DFT results

| compound | symmetry | system | theory | result | lab value |
|---|---|---|---|---|---|
| Na$_{2}$GeO$_{3}$ | #36 | - | HSE06 | calculated smallest direct band-gap energy E$_{g}$,dir 5.16 eV | - |
| Li$_{2}$ThSe$_{3}$ | #148 | - | HSE06 | calculated smallest direct band-gap energy E$_{g}$,dir 2.98 eV | - |
| Li$_{5}$PSe | #123 | - | r2SCAN | calculated smallest direct band-gap energy E$_{g}$,dir 2.53 eV | - |
| Ba$_{2}$TiO$_{4}$ | #70 | - | HSE06 | calculated smallest direct band-gap energy E$_{g}$,dir 5.26 eV | - |
| RbAu | #221 | - | HSEsol | calculated smallest direct band-gap energy E$_{g}$,dir 1.67 eV; crystal density 7.00 g/cc; formation energy with respect to competing phases 72 meV per atom | density = 6.78 g/cm³ (CsCl type) |
| tetragonal Fe1 Mo1 O4 | I4<sub>1</sub>md | - | r²SCAN+U | calculated smallest direct band-gap energy E$_{g}$,dir 1.33 eV | - |
| Hg4CdO5 | C2 | - | HSE06+D3 | calculated smallest direct band-gap energy E$_{g}$,dir 1.69 eV | - |
| RbZn$_{4}$As$_{3}$ | #123 | - | HSE06 | calculated smallest direct band-gap energy E$_{g}$,dir 0.69 eV | band gap = 0.58 eV (polycrystal, Arrhenius fit of intrinsic resistivity above 595 K) |
| double perovskite MoFeBa<sub>2</sub>O<sub>6</sub> | Fm-3m, No. 225 | - | r²SCAN+U | calculated smallest direct band-gap energy E$_{g}$,dir 0.80 eV | - |
| BiCdO$_{2}$I | #63 | - | HSE06 | calculated smallest direct band-gap energy E$_{g}$,dir 2.77 eV | BiCdO2I (alloy, I4/mmm): band gap = 2.52 eV (nanostructure, optical absorption edge) |
| rock salt RbH | - | - | PBE | calculated smallest direct band-gap energy E$_{g}$,dir 2.92 eV | optical gap = 4.91 eV (at an unstated temperature, by optical transmission) |
| Na3VO4 | P-43n | - | HSE06 | calculated smallest direct band-gap energy E$_{g}$,dir 5.40 eV | - |
| CsPdF5 | P-1 | no spin | r²SCAN+rVV10 | calculated smallest direct band-gap energy E$_{g}$,dir 2.03 eV | - |
| ordered Na$_{2.5}$Li$_{0.5}$As | #51 | - | PBE | calculated smallest direct band-gap energy E$_{g}$,dir 0.21 eV | - |
| NiGaO(PO$_{4}$) | #15 | - | HSE06 | calculated smallest direct band-gap energy E$_{g}$,dir 5.18 eV | - |
| B$_{7}$C$_{2}$N$_{7}$ | #160 | - | HSE06 | calculated smallest direct band-gap energy E$_{g}$,dir 7.19 eV | - |